Computed values

Zr3Mn3Bi2 (R32) by SevenNet-0 (machine-learned potential) (remark: without LO-TO splitting) -> top optical phonon 191 cm⁻¹
B20 CoSi by PBE (remark: without LO-TO splitting) -> top optical phonon 424 cm⁻¹ [measured: highest zone-centre phonon 423.4 cm⁻¹ (B20 cubic, single crystal, 40 K, inelastic neutron scattering)]
F3N3Pb2Zr2 (Pmmm) by PET-MAD-S 1.6 (machine-learned potential) (remark: without LO-TO splitting) -> top optical phonon 795 cm⁻¹
hafnium tantalum nitride (HfTaN2) (P-6m2) by PBEsol (remark: without LO-TO splitting) -> top optical phonon 665 cm⁻¹
AlBNSb (P-6m2) by vdW-DF-C09 (remark: without LO-TO splitting) -> top optical phonon 916 cm⁻¹
vanadium molybdenum carbide (VMoC2) (P4/mmm) by LDA (remark: without LO-TO splitting) -> top optical phonon 633 cm⁻¹
cubic perovskite MoO3Pb by PET-OMat-S (machine-learned potential) (remark: without LO-TO splitting) -> top optical phonon 525 cm⁻¹
Al4P2SeTe (Fmm2) by SevenNet-l3i5 (machine-learned potential) (remark: without LO-TO splitting) -> top optical phonon 420 cm⁻¹
As2B2GaSb (P3m1) by PBE (remark: without LO-TO splitting) -> top optical phonon 608 cm⁻¹
TiFe (Pm-3m) by r²SCAN (remark: without LO-TO splitting) -> top optical phonon 259 cm⁻¹
tungsten phosphide (WP) (P-6m2) by PBE (remark: without LO-TO splitting) -> top optical phonon 393 cm⁻¹
gallium antimonide (GaSb) (I-4m2), -1.5% uniaxial strain along [110] by PET-MAD-S 1.6 (machine-learned potential) (remark: without LO-TO splitting) -> top optical phonon 149 cm⁻¹ [measured: unstrained GaSb (zinc blende, F-43m): highest zone-centre phonon 225.6 cm⁻¹ (Raman scattering)]